Zr3Pd2PtZn3In3 (Imm2) | r²SCAN | atomic volume 18 Å³/atom
Ca2HfP4Zr (No. 10) | vdW-DF2 | atomic volume 22 Å³/atom
Pt7In (Fm-3m) | revTPSS | atomic volume 15 Å³/atom
Sc2Se3 (Immm) | PET-OMat-S (machine-learned potential) | atomic volume 25 Å³/atom
Sr2CuO3 (distrontium cuprate) (No. 71), -1% equibiaxial strain in (010) | HSE | atomic volume 14 Å³/atom [experimental value: unstrained Sr2CuO3 (Immm): volume = 14.54 Å³/atom (diffraction)]
PdSe (palladium(II) selenide) (No. 131), under 1.5 GPa | r²SCAN | atomic volume 21 Å³/atom [experimental value: PdSe (P42/mbc) at ambient pressure: volume = 19.50 Å³/atom (153 K, diffraction)]
Ag3In4ZnZr4 (No. 44) | GGA-PBEsol | atomic volume 20 Å³/atom
Al3Ba2Sn (No. 25) | GGA-PBEsol | atomic volume 31 Å³/atom